| crystal | space group | system | measured | functional | result |
|---|---|---|---|---|---|
| HGaO2 | P213 | - | HGaO2 (Pnma): volume 8.21 Å³/atom (303 K, diffraction) | PBE | volume 8 Å³ per atom |
| trigonal Al5 In1 N6 | P31m, #157 | (0001)-plane biaxial strain: +3%, cell clamped out of plane | - | PET-OMAD-S (machine-learned potential) | energy relative to the unstrained cell 27.19 meV/atom; mean in-plane stress, positive in tension 12.10 GPa |
| zinc-blende aluminum monophosphide | F-43m, #216 | - | - | PBEsol | hole mass (harmonic mean over directions) 0.342 m_e |
| ZnIn2O4 | Pnma | +1.2% uniaxial strain along [100] | - | PBEsol | longest distance from O to its first shell of neighbours 2.249 Å; mean transverse strain -0.512 % |